tetragonal TaTiCo₆ (space group I4mm) by r2SCAN (remark: doubtful) → spectral reflectance at 589 nm 58.63 %, 589 nm refractive index 5.001, extinction coefficient κ (λ = 589 nm) 3.513, 193 nm refractive index 0.958, extinction coefficient κ (λ = 193 nm) 2.327
orthorhombic TaCoNi₂ (space group Amm2), +3% biaxial strain in the (001) plane, other dimensions held by r2SCAN → spectral reflectance at 589 nm 61.49 %, 589 nm refractive index 4.725, extinction coefficient κ (λ = 589 nm) 4.038, 193 nm refractive index 1.115, extinction coefficient κ (λ = 193 nm) 2.361
rutile ruthenium(IV) oxide, +2.25% shear strain between [100] and [001] by r2SCAN → spectral reflectance at 589 nm 60.22 %, 589 nm refractive index 0.512, extinction coefficient κ (λ = 589 nm) 1.692, 193 nm refractive index 2.011, extinction coefficient κ (λ = 193 nm) 1.023
tetragonal Ti₂Zr₂O (space group P4/mmm), +1.6% biaxial strain in the (110) plane by OFR2 → spectral reflectance at 589 nm 60.13 %, 589 nm refractive index 3.116, extinction coefficient κ (λ = 589 nm) 3.784, 193 nm refractive index 1.025, extinction coefficient κ (λ = 193 nm) 1.866
chalcopyrite cadmium tin arsenide, +1.5% biaxial strain in the (110) plane by WC → spectral reflectance at 589 nm 37.77 %, 589 nm refractive index 3.296, extinction coefficient κ (λ = 589 nm) 1.652, 193 nm refractive index 1.009, extinction coefficient κ (λ = 193 nm) 2.271 [observed: unstrained CdSnAs2 (I-42d): refractive index 3.7 (experimental value quoted from a compilation)]
orthorhombic Au₃InSb₂ (space group Cmcm), +1% uniaxial strain along [100] by r2SCAN → spectral reflectance at 589 nm 78.50 %, 589 nm refractive index 1.780, extinction coefficient κ (λ = 589 nm) 5.039, 193 nm refractive index 1.011, extinction coefficient κ (λ = 193 nm) 1.824
ZnHgSSe (space group P2/m) by PBEsol → spectral reflectance at 589 nm 32.30 %, 193 nm refractive index 1.121, extinction coefficient κ (λ = 193 nm) 1.888
rhombohedral TaS₂ (tantalum disulfide) (space group R-3m), at 2 GPa by MGGAC → spectral reflectance at 589 nm 37.96 %, 589 nm refractive index 2.063, extinction coefficient κ (λ = 589 nm) 1.980, 193 nm refractive index 2.810, extinction coefficient κ (λ = 193 nm) 1.627
Ca2Au10AlGa (space group P-4m2) by PBEsol → spectral reflectance at 589 nm 60.01 %, 589 nm refractive index 2.341, extinction coefficient κ (λ = 589 nm) 3.501, extinction coefficient κ (λ = 193 nm) 1.659
Sn5SSe4 (space group C2/m), at 6 GPa by TASK → spectral reflectance at 589 nm 57.75 %, 589 nm refractive index 4.921, extinction coefficient κ (λ = 589 nm) 3.396, 193 nm refractive index 1.001, extinction coefficient κ (λ = 193 nm) 1.969
orthorhombic CdPb₃SSe₃ (space group Immm), Imm2 order with 42% unlike pairs by PBEsol → spectral reflectance at 589 nm 53.14 %, 589 nm refractive index 5.351, extinction coefficient κ (λ = 589 nm) 2.311, 193 nm refractive index 1.188, extinction coefficient κ (λ = 193 nm) 1.564
orthorhombic MgZn₃Se₂Te₂ (space group Cmmm), on the lattice of MgCd3Se2Te2 by PBEsol → spectral reflectance at 589 nm 43.13 %, 589 nm refractive index 4.375, extinction coefficient κ (λ = 589 nm) 1.371, 193 nm refractive index 1.466, extinction coefficient κ (λ = 193 nm) 2.021